First-principles data

r²SCAN gives SrMgGa3 (I-4m2) an average net Bader charge per Sr atom of 1.35 e, an average net Bader charge per Mg atom of 1.47 e and an average net Bader charge per Ga atom of -0.94 e.

r²SCAN predicts that Ca4Ag2Ga (R-3m) has a shear modulus G of 18.8 GPa, a Young's modulus of 47.3 GPa, a ν of 0.26, a calculated density of 3.77 g/cm3, a bulk modulus of 32.3 GPa and a universal anisotropy index A^U of 0.07.

HSE06 predicts that Ce2NpO6 (P-3m1) has a calculated Eg (direct) of 1.97 eV.

HSE06 predicts that C11H14Ag2I3NS2 (P-1) has a calculated energy gap of 2.97 eV.

r²SCAN predicts that SrCa4(PO4)3F (P63) has a minimum phosphorus–oxygen bond distance d_min of 1.54 Å, a minimum calcium–fluorine bond distance d_min of 2.30 Å, a minimum calcium–oxygen bond distance d_min of 2.38 Å and a minimum strontium–oxygen bond distance d_min of 2.53 Å.

r2SCAN+U predicts that Ce2Ge3O9 (P-1) has a germanium 4p occupation number per atom of 0.9, a centroid of the occupied Ge 4p PDOS (E_VBM = 0) of -6.91 eV, an oxygen 2p occupation number per atom of 4.9 and a centroid of the occupied O 2p PDOS (E_VBM = 0) of -4.97 eV.

r²SCAN gives Na2Cr2TiS6 (C2/m) a magnitude of CQ(Cr) of 3.07 MHz, a highest Cr NQR frequency of 1.55 MHz, a zz component of the Ti electric-field-gradient tensor in its principal axis system of -0.57 ×10²¹ V/m², a (Vxx − Vyy)/Vzz at the Ti site of 0.16, a magnitude of CQ(Ti) of 3.43 MHz and a highest Ti NQR frequency of 0.732 MHz.

r2SCAN+rVV10 predicts that KErS2 (R-3m) has a bulk elastic modulus of 52 GPa.

r²SCAN predicts that LaYZnGa (F-43m) has an interband contribution to ε2 at 0.5 eV of 31, an interband contribution to ε2 at 0.75 eV of 28, an interband contribution to ε2 at 1 eV of 21, an interband contribution to ε2 at 1.25 eV of 24, an interband contribution to ε2 at 1.5 eV of 38 and an interband contribution to ε2 at 2 eV of 24.

r²SCAN gives Hf2TiN (Immm) a mean atomic volume of 16.2 Å^3/atom.

r²SCAN gives V4ZnGa3 (Pmna) a saturation magnetic polarisation Js of 0.048 T and a P(EF) of 2 %.

r²SCAN gives ZrAg2Zn (F-43m) a minimum Ag–Ag interatomic distance of 2.83 Å, a minimum zirconium–silver bond distance d_min of 2.83 Å and a minimum zirconium–zinc bond distance d_min of 2.83 Å.

r²SCAN gives CoPtN (R-3m) (remark: metallic, and in good metals electrons carry most of the heat) a Pugh ratio (K/G) of 2.20, a longitudinal sound velocity of 5.61 km s⁻¹, a transverse acoustic velocity of 2.98 km s⁻¹, an average elastic wave velocity vm of 3.33 km s⁻¹, a T_Debye of 450 K and an amorphous limit of the lattice thermal conductivity of 1.3 W m-1 K-1.

HSE06 predicts that RbNa2CrO4 (I-42m) has a calculated Eg (direct) of 2.58 eV.

r2SCAN+U shifted to the HSE06 gap predicts that LaFeO2(O2) (P-1) has a 589 nm refractive index along an indicatrix axis inclined at 29° to b of 2.01, a refractive index at 589 nm approximately along c* of 2.21 and a principal refractive index at 589 nm (53° from a) of 2.28.

r2SCAN+rVV10 predicts that Fr2RbYbCl6 (Fm-3m) has a zz component of the Cl electric-field-gradient tensor in its principal axis system of 2.90 ×10²¹ V/m², a (Vxx − Vyy)/Vzz at the Cl site of 0.24, a magnitude of CQ(Cl) of 5.73 MHz and a highest Cl NQR frequency of 2.89 MHz.

r²SCAN gives Y3Sb5O12 (I-43m) a single-crystal elastic constant C11 of 147 GPa, a single-crystal elastic constant C12 of 34.1 GPa and a single-crystal elastic constant C44 of 41.9 GPa.

r2SCAN+rVV10 predicts that Tl3Mn2CrTe6 (C2/m) has a magnetization M of 0.95 Bohr magnetons per atom.

r²SCAN predicts that CrZr3S6 (R-3) has a minimum chromium–sulfur bond distance d_min of 2.52 Å and a minimum zirconium–sulfur bond distance d_min of 2.56 Å.

r²SCAN predicts that SrZrO3 (SZO) (R-3) has a bulk elastic modulus of 125 GPa. Experiment gives SrZrO3 (Pnma) a bulk modulus of 157 GPa (powder, quoted from McKnight et al. and Knight and Bull).

r2SCAN+rVV10 gives CsNaCeBr6 (P-31c) a cesium 5p occupation number per atom of 6.0, a centroid of the occupied Cs 5p PDOS (E_VBM = 0) of -6.14 eV, a cerium 5d occupation number per atom of 2.0, a cerium 4f occupation number per atom of 1.0, a centroid of the occupied Ce 4f PDOS (E_VBM = 0) of -0.50 eV and a bromine 4p occupation number per atom of 5.4.

r2SCAN+rVV10 predicts that C15H17IO3 (P-1) has an electron band mass of 10.00 mₑ.

r²SCAN predicts that Y3Ir2Ge4 (C2/m) has an interband contribution to ε2 at 3 eV of 15 and an interband contribution to ε2 at 5 eV of 9.2.

r2SCAN+rVV10 predicts that K4RhSbCl12 (P4/mmm) has a bandgap calculated with spin–orbit coupling (SOC) of 0.20 eV.